Calculated properties

| Compound | Symmetry | Case | Method | Remark | Result | experiment |
|---|---|---|---|---|---|---|
| magnesium cadmium zinc oxide (MgCdZn4O6) | Cm, No. 8 | - | GGA-PBE | - | CBM effective mass 0.16 m0 | - |
| C1 Hf1 N2 Nb2 | Imm2, No. 44 | under uniaxial strain of -1.2% in the [010] direction | GGA-PBEsol | - | longest C–X distance (X = first-shell neighbor) 2.208 Å; average strain perpendicular to the loading direction 0.248 % | - |
| TaNbO5 | Pm | - | LDA | - | a 3.800 Å; lattice parameter b 3.819 Å; unit-cell parameter c 6.710 Å; crystallographic density D_x 6.275 g/cc; nearest-neighbor distance averaged over all atoms 1.905 Å; lattice parameter β (conventional cell) 105.9 ° | - |
| InGa3Se4 | P3m1 | - | PET-MAD-S 1.6+D3(BJ) (machine-learned potential) | - | lowest Γ-point phonon frequency excluding acoustic modes (imaginary reported as negative) 18.81 cm-1 | - |
| scandium gallium phosphide (Sc2GaP3) | P-6m2, No. 187 | - | WC | doubtful: it includes the strain energy of another functional's geometry | formation energy -0.89 eV atom⁻¹ | - |
| cobalt silver aluminum phosphide (Co2Ag2AlP) | P3m1, No. 156 | - | LDA | - | calculated bandgap 0.00 eV | - |
| tantalum niobium carbide (TaNb4C5) | R-3m, No. 166 | biaxially strained by +4.5% in the (0001) plane | GGA-PBE | - | a 3.311 Å; unit-cell parameter c 37.61 Å; crystallographic density D_x 8.544 g/cc; nearest-neighbor distance averaged over all atoms 2.280 Å; shortest bond length from C to its first coordination sphere 2.276 Å; longest C–X distance (X = first-shell neighbor) 2.303 Å | - |
| PbTe | P63/mmc | - | LDA | - | cell volume per atom 40.8 A^3/atom | PbTe (Fm-3m): volume 33.60 Å³/atom (diffraction) |